{"formula": "Ti5Pd", "sg": "#65", "case": "+3% strain along the [100] axis, no transverse cell relaxation", "xc": "HSE06", "calculated bandgap energy [eV]": 0.00}
{"formula": "hafnium silicate", "sg": "#186", "case": "keeping the TiSiO4 lattice", "xc": "HSE06", "calculated bandgap energy [eV]": 6.50, "lab value": "unstrained HfSiO4 (amorphous): band gap = 6.0 eV"}
{"formula": "Ag2HfI6", "sg": "R-3", "xc": "DD-r2SCANH", "calculated bandgap energy [eV]": 2.86}
{"formula": "CdGaSbS", "sg": "#160", "xc": "LDA", "remark": "doubtful: the gap is so narrow that the bands may be crossed or inverted", "calculated bandgap energy [eV]": 0.07}
{"formula": "La2Bi", "sg": "#139", "xc": "PBEsol", "calculated bandgap energy [eV]": 0.00}
{"formula": "TmLa2O4I", "sg": "P4/mmm", "xc": "HSE06", "remark": "doubtful", "calculated bandgap energy [eV]": 3.83}
{"formula": "GeSiC", "sg": "#156", "case": "P = 9 GPa", "xc": "HSE06", "calculated bandgap energy [eV]": 0.00}
{"formula": "InGa5Te3Se3", "sg": "#8", "case": "uniaxial strain ε = -1% along [010]", "xc": "HSE06+D3(BJ)", "calculated bandgap energy [eV]": 1.68}
{"formula": "Zn3SeTe2", "sg": "#186", "xc": "evGW0@r2SCAN", "calculated bandgap energy [eV]": 1.91}
{"formula": "NaLuAs2O7", "sg": "#5", "case": "keeping the NaScAs2O7 lattice", "xc": "r2SCAN", "calculated bandgap energy [eV]": 4.51}
{"formula": "Sn4Se2STe", "sg": "#65", "xc": "HSE06", "calculated bandgap energy [eV]": 0.00}
{"formula": "LuSbO4", "sg": "#88", "xc": "HISS", "calculated bandgap energy [eV]": 5.59}
{"formula": "alpha-germanium monosulfide", "case": "applied [010]–[100] shear of +1.5%", "xc": "LAK", "calculated bandgap energy [eV]": 1.51, "lab value": "unstrained GeS (orthorhombic layered, Pnma): band gap = 1.69 eV (80 K, optical absorption)"}
{"formula": "NbIrCu4", "sg": "#216", "xc": "HSE06", "calculated bandgap energy [eV]": 0.00}
{"formula": "AgNiTe2", "sg": "#166", "xc": "r2SCAN", "calculated bandgap energy [eV]": 0.00}
{"formula": "Ga2Al2AsP3", "sg": "#156", "xc": "PBEsol", "calculated bandgap energy [eV]": 1.12}
{"formula": "CuAlSTe", "sg": "#9", "case": "+1% biaxial strain parallel to (001)", "xc": "PBEsol", "calculated bandgap energy [eV]": 1.26}
{"formula": "Na2InGaSe4", "sg": "#82", "case": "P = 0.5 GPa", "xc": "r2SCAN-L", "calculated bandgap energy [eV]": 1.96}
{"formula": "Cu2HgSiS4", "sg": "#7", "xc": "WC", "calculated bandgap energy [eV]": 0.70}
{"formula": "K4Pt2SeS3", "sg": "#5", "xc": "HISS", "calculated bandgap energy [eV]": 2.83}
{"formula": "ordered CrTe0.75Se1.25", "sg": "#146", "xc": "PBEsol", "calculated bandgap energy [eV]": 0.00}
{"formula": "YSc3Al2N6", "sg": "#10", "xc": "WC", "calculated bandgap energy [eV]": 0.28}
{"formula": "ScInAlN3", "sg": "P3m1", "case": "-1% biaxial strain in the (0001) plane", "xc": "GW (G0W0 from r2SCAN)", "calculated bandgap energy [eV]": 2.92}
{"formula": "ScTa5", "sg": "Cmmm", "xc": "HSE03+SOC", "calculated bandgap energy [eV]": 0.00}